At the HSEsol level, TiAl3-type TaPd3 shows a total magnetic moment per atom of 0.00 Bohr magnetons per atom. According to HSEsol, TaCl3 [C2/m] has a total magnetic moment per atom of 0.00 Bohr magnetons per atom. At the r2SCAN0 level, FeB-type LaSi shows a total magnetic moment per atom of 0.24 Bohr magnetons per atom. When ZrFe2 (Fd-3m) is measured, the net moment is 1.15 μB/atom (at 4.2 K, from the saturation magnetisation, on a single crystal). At the optB88-vdW level, C15 ZrFe2 shows a total magnetic moment per atom of 1.00 Bohr magnetons per atom. At the revPBE+D3 level, TmFeO3 [Pnma] (remark: in its own antiferromagnetic order; 4f moments left out) shows a total magnetic moment per atom of 0.00 Bohr magnetons per atom. According to optB86b-vdW, Ni3S2 [R32] has a total magnetic moment per atom of 0.00 Bohr magnetons per atom. As measured, MnV2O4 (Fd-3m) has a saturation moment per atom of 0.293 μB (spinel). According to HSE06+D3, spinel MnV2O4 (remark: D3 may have made this false) has a total magnetic moment per atom of 0.43 Bohr magnetons per atom. According to r2SCAN-L, V2GeC [P63/mmc] has a total magnetic moment per atom of 0.00 Bohr magnetons per atom. Measurements on FeF2 (amorphous) find a saturation moment per atom of 1.3 μB (film, approximate; saturated at high field, below 21 K, magnetization). At the MS2 level, rutile FeF2 [P42/mnm] (remark: in its own antiferromagnetic order) shows a total magnetic moment per atom of 0.00 Bohr magnetons per atom. At the hybrid DFT (HSE06) level, fcc Ir shows a total magnetic moment per atom of 0.00 Bohr magnetons per atom. At the PBE+D3 level, B20 CrSi shows a total magnetic moment per atom of 0.00 Bohr magnetons per atom. In the lab, Fe3Al (Fm-3m) shows a saturation moment per atom of 1.3 μB. At the revPBE+D3 level, Fe3Al [Fm-3m] shows a total magnetic moment per atom of 1.47 Bohr magnetons per atom. According to BEEF-vdW, cubic perovskite TlMnCl3 [Pm-3m] (remark: in its own antiferromagnetic order) has a total magnetic moment per atom of 0.00 Bohr magnetons per atom. According to DFT (r2SCAN), Magnéli phase Ti4O7 (remark: in its own antiferromagnetic order) has a total magnetic moment per atom of 0.00 Bohr magnetons per atom. According to r2SCANh, Ca2Fe2O5 [Pnma] (remark: in its own antiferromagnetic order) has a total magnetic moment per atom of 0.00 Bohr magnetons per atom. At the HSEsol level, EuIr2Si2 [I4/mmm] shows a total magnetic moment per atom of 1.40 Bohr magnetons per atom. According to DFT-PBEsol, pyrochlore Yb2Ti2O7 has a total magnetic moment per atom of 0.18 Bohr magnetons per atom. According to DFT-PBEsol, cubic perovskite RbCoF3 (remark: in its own antiferromagnetic order) has a total magnetic moment per atom of 0.00 Bohr magnetons per atom. Experimentally, Mn3O4 (I41/amd) has a saturation moment per atom of 0.264 μB (body-centred tetragonal, 0 K). According to r2SCANh, tetragonal spinel Mn3O4 (remark: in its own antiferromagnetic order) has a total magnetic moment per atom of 0.00 Bohr magnetons per atom. According to AM05, CrS [C2/c] (remark: in its own antiferromagnetic order) has a total magnetic moment per atom of 0.00 Bohr magnetons per atom. According to revPBE, rock-salt SmS (valence configuration includes 4f) has a total magnetic moment per atom of 2.98 Bohr magnetons per atom. According to r2SCAN0, A15 V3Si has a total magnetic moment per atom of 0.16 Bohr magnetons per atom. At the MS2 level, rock-salt CrN [Fm-3m] (remark: in its own antiferromagnetic order) shows a total magnetic moment per atom of 0.00 Bohr magnetons per atom. According to RPBE, Rh2Si [Pnma] has a total magnetic moment per atom of 0.00 Bohr magnetons per atom.